Computed values

r2SCAN run on SnTi₂Zr₂Sb (I4mm, #107), on the lattice of Zr2Ti2BiSb finished: lowest zone-center optical phonon frequency (negative if imaginary) = 88.61 cm-1
HSE06 run on Ni₃Ta (Fmmm, #69) finished: average volume per atom = 11.9 A^3/atom [expt.: Ni3Ta (Pmmn): volume = 12.34 Å³/atom (diffraction)]
PBEsol run on NiHfAs (P6₃/mmc, #194) finished: density of states N(E) averaged over approximately E_F ± 0.2 eV = 0.609 states/eV per atom, Hill shear modulus = 76.65 GPa, VRH-averaged elastic modulus E = 200.3 GPa, elastic modulus C11 = 311.1 GPa, elastic modulus C12 = 175.8 GPa, elastic modulus C13 = 107.8 GPa
PET-MAD-S 1.6+D3(BJ) (machine-learned potential) run on AuCs₃I₂ (I4/mmm, #139) finished: incompressibility = 10 GPa
r2SCAN run on V₂Ca₂O₇ (C2/m, #12) (remark: doubtful) finished: conduction-band effective mass = 2.10 mₑ
HSE12+SOC run on Ga2Sc3N5 (R3m) finished: calculated direct band gap = 3.687 eV
r2SCAN run on ordered Sn₀.₁₂₅Si₀.₈₇₅ (Pmm2, #25) finished: average volume per atom = 21.7 A^3/atom
HSE06 run on beta-NaFeO2-type ZnGeN₂, +2% uniaxial strain along [100] finished: calculated direct band gap = 3.203 eV [expt.: unstrained ZnGeN2 (Pna21): band gap = 3.4 eV (photoluminescence)]
HSE06 run on ZrNi2Cu3 (P6/mmm) (remark: without LO-TO splitting) finished: ω_max(Γ) = 354 cm-1
vdW-DF3-opt2 run on ordered RbAgSe₀.₅Te₀.₅ (P6̄m2, #187) finished: Hill shear modulus = 15.83 GPa, VRH-averaged elastic modulus E = 40.00 GPa, elastic modulus C11 = 71.10 GPa, elastic modulus C12 = 34.78 GPa, elastic modulus C13 = 12.86 GPa, elastic modulus C33 = 28.40 GPa
r2SCAN+D3(BJ) run on ordered BaTe₀.₇₅Se₀.₂₅ (Pm3̄m, #221) finished: lowest zone-center optical phonon frequency (negative if imaginary) = 43.33 cm-1, average high-frequency dielectric constant = 5.236, zero-frequency electronic refractive index (directional average) = 2.288, extraordinary minus ordinary refractive index = 0.000
HSE06 run on MoHf₂ (I4/mmm, #139) finished: density of states N(E) averaged over approximately E_F ± 0.2 eV = 0.905 states/eV per atom, ⟨v_F⟩ = 3.906 10⁵ m/s
Stillinger-Weber (force field) run on ordered HgS₀.₄Se₀.₂Te₀.₄ (R3m, #160) finished: Hill shear modulus = 16.37 GPa, VRH-averaged elastic modulus E = 44.34 GPa, elastic modulus C11 = 69.97 GPa, elastic modulus C12 = 40.00 GPa, elastic modulus C13 = 38.49 GPa, elastic modulus C33 = 82.42 GPa
DD-PBE0 run on AlScO₃ (Pmn2₁, #31) finished: calculated bandgap energy = 6.94 eV
PET-OMAD-S (machine-learned potential) run on Tl2Te5 (I4/m) finished: average volume per atom = 33.9 A^3/atom
r2SCAN run on HfSnO4 (P-421m) finished: lowest zone-center optical phonon frequency (negative if imaginary) = 101.6 cm-1, Tr(κ_L)/3 at 300 K = 21.25 W/m·K, lattice contribution to the c-axis thermal conductivity at 300 K = 25.72 W/m·K
PBEsol run on In₂TeSSe (Cc, #9) finished: average volume per atom = 34.3 A^3/atom
LDA run on Mg2Ga (P4/nmm), on the lattice of Mg2Si finished: calculated bandgap energy = 0.00 eV
revTPSS run on InBPAs (Pmm2, #25) finished: calculated bandgap energy = 0.00 eV
BEEF-vdW run on GaNb₄Si (I422, #97) finished: density of states N(E) averaged over approximately E_F ± 0.2 eV = 0.696 states/eV per atom
PBEsol run on B19 PdTi (Pmma, #51), +2.25% shear strain between [001] and [100] finished: density of states N(E) averaged over approximately E_F ± 0.2 eV = 1.174 states/eV per atom, ⟨v_F⟩ = 2.964 10⁵ m/s, total energy per atom referenced to zero strain = 0.792 meV atom⁻¹, τ_shear = 0.832 GPa
r2SCAN run on In4Al2PSb5 (P3m1) finished: lowest zone-center optical phonon frequency (negative if imaginary) = 25.35 cm-1
vdW-DF2 run on SnSrBa (F4̄3m, #216) finished: incompressibility = 21 GPa
HISS run on ZrTi3Cu4 (P4mm), on the lattice of ZrTi3Au4 finished: density of states N(E) averaged over approximately E_F ± 0.2 eV = 0.524 states/eV per atom